DFT results

crystal, symmetry, system, theory, remark, n, birefringence, observed
HgIn2Te4, I-42m, -, revPBE+D3, "of the electrons alone, at long wavelengths", 3.53, 0.102, -
B1 lithium chloride, -, -, r²SCAN0, "of the electrons alone, at long wavelengths", 1.66, 0.000, "refractive index 1.662 (at 589.3 nm, immersion method)"
FeBr2 (iron dibromide), P-3m1, r2SCAN+U+rVV10 relaxed structure, "r²SCAN+U+rVV10 with independent particles and r²SCAN+U+rVV10's gap, at long wavelengths", -, 2.07, 0.101, -
rock-salt AgCl, Fm-3m, -, r²SCAN, "of the electrons alone, at long wavelengths", 2.13, 0.000, refractive index 2
BaGa2Si2O8, C2/c, -, PBE+D3, "of the electrons alone, at long wavelengths", 1.69, 0.0177, -
chalcopyrite zinc silicon diarsenide, I-42d, -, BLYP, "of the electrons alone, at long wavelengths", 3.80, 0.0938, "refractive index 3.19 (chalcopyrite, at 10600 nm)"
β-CdP2, P43212, on the r2SCAN+D4 structure, r²SCAN, "of the electrons alone, at long wavelengths", 2.99, 0.0952, "refractive index 3.422 (single crystal, at 632.8 nm, in the basal plane, 293 K)"
diamond-cubic Ge, Fd-3m, -, r²SCAN+D3, "of the electrons alone, at long wavelengths", 4.11, 0.000, "refractive index 4 (diamond, 298 K)"